Simulation summary

the (11$\bar{2}$0) Sn$_2$GeSeTe$_2$ surface (P3m1, #156) (8.7 Å film) was studied in PBE, where its ⟨d$_{NN}$⟩ equals 2.801 Å, its distance between the top and bottom atomic planes of the slab equals 6.797 Å and its shortest interatomic distance equals 2.610 Å.

Within PBE, the (111) surface of bcc Fe (Im-3m) (5.7 Å film) is found to have a net magnetic moment μ of 2.66 μ_B/atom.

Within r2SCAN, a two-dimensional structure of MnZnCl$_4$ is found to have an electron affinity χ of 3.91 eV.

Within PBEsol, K$_2$Au$_3$ (Immm, #71) is found to have an average volume per atom of 26.4 A^3/atom. When it is measured, the volume is 27.04 Å³/atom (diffraction).

Within PBE, Ga2Sc3InN6 (Cm) (remark: doubtful: it includes the strain energy of another functional's geometry) is found to have a heat of formation of -0.82 eV per atom.

Within PBEsol, a (111) thin film of Ag$_3$In (about 10 Å thick, with Sn for the outermost In) (remark: doubtful) is found to have a DOS within ~0.2 eV of E$_F$ of 0.441 states/eV per atom.

The neutral O self-interstitial (O$_{i}$) in rutile SnO$_2$ (P4$_2$/mnm, #136) (24-atom cell) was studied in HSE06@PBE, where its theoretical widest DOS gap near the Fermi level E$_F$ equals 2.751 eV and its theoretical gap between the highest occupied and lowest unoccupied levels equals 2.751 eV. As measured, undoped SnO2 (rutile, P42/mnm) has a band gap of 3.7 eV.

Within AM05, a neutral O vacancy (Vac$_{O}$) in scheelite-type LuVO$_4$ (I4$_1$/a, #88) (24-atom cell, from the pure elements) (remark: doubtful: it includes the strain energy of another functional's geometry) is found to have a formation energy of 5.38 eV.

Within PBEsol, RhPtO$_4$ (Cmmm, #65) is found to have a DOS within ~0.4 eV of E$_F$ of 0.558 states/eV per atom.

Within LDA, the (001) γ′-Cu$_3$Al surface (13.7 Å film) (remark: doubtful: it includes the strain energy of another functional's geometry) is found to have a surface energy per unit area of 1.58 J/m2.

W$_2$MoSiGe$_5$ (C2, #5) was studied in PBEsol, where its average volume per atom equals 14.6 A^3/atom.

Within PBE, the (100) ZrPtGe$_2$ surface (Pmn2$_1$, #31) (4.1 Å film) is found to have a surface energy per unit area of 1.07 J/m2.

Within r2SCAN, GaAl$_5$As$_5$P (Pm, #6) (remark: doubtful: it includes the strain energy of another functional's geometry) is found to have an energy relative to the composition-weighted average of GaAl$_5$As$_6$ and GaAl$_5$P$_6$ in their Pmm2 forms of 1.069 meV atom⁻¹.

A two-dimensional structure of ordered PbPtS$_{1.5}$Se$_{2.5}$ was studied in PBEsol (remark: doubtful), where its VBM depth below vacuum equals 5.77 eV.

A neutral Si vacancy (V$_{Si}$) (site 4 of 5) in ordered Sn$_{0.5}$Si$_{2.5}$N$_4$ (Pm, #6) (28-atom cell) was studied in r2SCAN (remark: doubtful: the cell, or its vacuum, may be too small for this result), where its total magnetic moment per cell equals 2 μ_B and its largest single-site spin moment (m$_{max}$) equals 0.497 μ_B.

Ga$_2$AlAs$_2$Sb (Imm2, #44) was studied in SevenNet-0 (machine-learned potential), where its heat of formation equals -0.30 eV per atom.

Within LDA, ordered In$_{0.25}$Ga$_{0.75}$Se (Cm, #8) is found to have a theoretical energy gap of 0.36 eV.

Within PBEsol, the (010) NiCu$_2$ surface (Immm, #71) (3.5 Å film) is found to have a theoretical energy gap of 0.00 eV.

HfO$_2$ (Pca2$_1$, #29) was studied in PBEsol (remark: doubtful), where its heat of formation equals -3.55 eV per atom. Measurements on HfO2 (phase not stated) find a formation enthalpy of -271 kcal/mol (298 K).

ordered Ga$_{0.4}$Al$_{0.6}$P$_{0.6}$As$_{0.4}$ (Cm, #8) was studied in PBE, where its a-axis lattice constant equals 13.12 Å, its b lattice parameter equals 3.960 Å and its unit cell dimension c equals 9.697 Å.

Within PBE, S-site Se (Se$_{S}$) in sulvanite-type Cu$_3$TaS$_4$ (P$\bar{4}$3m, #215) (1 in 16) is found to have a ΔE$_{sub}$ of 0.21 eV.

the (100) LiBiSeTe surface (Pmn2$_1$, #31) (4.4 Å film) was studied in rev-vdW-DF2 (remark: doubtful: it includes the strain energy of another functional's geometry), where its surface energy per unit area equals 0.26 J/m2.

Tl$_3$AsSe$_2$S (Cm, #8) was studied in HSE06@PBE, where its theoretical direct band gap equals 1.193 eV.

Within r2SCAN, Ge substituting for B in a sheet of BP (1 in 16) is found to have a theoretical gap between the highest occupied and lowest unoccupied levels of 0.132 eV.

A two-dimensional structure of GeSb$_2$Se$_4$ was studied in rev-vdW-DF2 (remark: doubtful), where its VBM depth below vacuum equals 5.01 eV.

2H-SiC (P63mc) was studied in PBE+rVV10L (remark: doubtful: it includes the strain energy of another functional's geometry), where its heat of formation equals -0.27 eV per atom. Measurements on SiC (phase not stated) find a formation enthalpy of -15 kcal/mol, or -0.325 eV/atom (298 K).

Within PBEsol, a (010) thin film of WMo$_2$ (about 9 Å thick ({110} on the underlying cubic axes), with Re for the outermost Mo) is found to have a work function Φ of 4.98 eV.

Within r2SCAN, the (110) Rb$_2$SiF$_6$ surface (Fm$\bar{3}$m, #225) (12.2 Å film) is found to have a VBM depth below vacuum of 8.51 eV.

the (11$\bar{2}$0) ZnSiN$_2$ surface (R3m, #160) (6.1 Å film) was studied in LDA, where its electron affinity χ equals 4.26 eV.

Within RPBE, neutral Sn on the In site (Sn$_{In}$) in Nb$_6$InSn (Pm$\bar{3}$, #200) (32-atom cell, from the pure elements) (remark: doubtful: it includes the strain energy of another functional's geometry) is found to have a formation energy of -0.75 eV.

Within vdW-DF, the (111) fluorite-type CoSi$_2$ surface (Fm$\bar{3}$m, #225) (18.6 Å film) (remark: doubtful: it includes the strain energy of another functional's geometry) is found to have a surface energy per unit area of 1.34 J/m2.

P-site S (S$_{P}$) in In$_3$PAs$_2$ (Pmm2, #25) (1 in 4) was studied in SCAN, where its theoretical gap between the highest occupied and lowest unoccupied levels equals 0.000 eV.